First-principles data

Formula, Space group, experiment, Functional, Volume per atom [A^3/atom]
Co2Mn3O8, "Pmn21, orthorhombic", volume 10.16 Å³/atom (diffraction), DFT-r2SCAN, 9.9
half-Heusler LuPtSb, "F-43m, cubic", -, r²SCAN+rVV10, 22.5
PaNi3, "R-3m, rhombohedral", -, DFT-r2SCAN, 13.9
anti-ThCr2Si2-type La2BiO2, -, -, r²SCAN+rVV10, 23.3
CaAl2O4, "P21/m, monoclinic", CaAl2O4 (P21/c): volume 12.76 Å³/atom (diffraction), PBE0, 10.3
monoclinic K2SnCl6, -, K2SnCl6 (P4/mnc): volume 27.61 Å³/atom (diffraction), DFT-r2SCAN, 28.6
AgB3O5, "Pna21, orthorhombic", -, DFT-r2SCAN, 9.3
Fe5Si, "P-3m1, trigonal", -, r²SCAN+rVV10, 11.4
MgCdTeSe, R3m, -, DFT-r2SCAN, 30.8
Sc32CrSb31, "Im-3m, cubic", -, DFT-r2SCAN, 23.6
La5Te4I, R-3m, -, r²SCAN+rVV10, 33.7
La16Si11Sb, "P-4, tetragonal", -, DFT-r2SCAN, 29.5